Crystal; Symmetry; Case; Method; Remark; Calculated band gap [eV]; experimental value
HfZr3Se8; C2/m; -; PBE; -; 0.0; -
HfCrCN; P3m1; -; rSCAN; -; 0.0; -
rhombohedral GeSi2C2; R3m, no. 160; -; vdW-DF; -; 0.0; -
rhombohedral Pb2SSe; R-3m, no. 166; +0.5% biaxial strain parallel to (0001); PW91; -; 0.4; unstrained PbS0.5Se0.5 (alloy, Fm-3m): band gap 0.33 eV (300 K)
orthorhombic Fe7Cr5Y; Imm2, no. 44; -1% biaxial strain parallel to (001); PBEsol; -; 0.0; -
orthorhombic Ge3Si5; Amm2, no. 38; -2.4% [010] uniaxial strain; PBEsol; doubtful: the gap is so narrow that the bands may be crossed or inverted; 0.1; -
SbSBr; Pnma; +1.5% biaxial strain in the (001) plane; PBE+D3(BJ); -; 1.6; unstrained SbSBr (SbSI type, Pnma): band gap 2.22 eV
2H β-gallium selenide; -; -2.25% biaxial strain parallel to (0001); GW (G0W0@PBEsol); -; 2.0; unstrained GaSe (P63/mmc): band gap 2.0 eV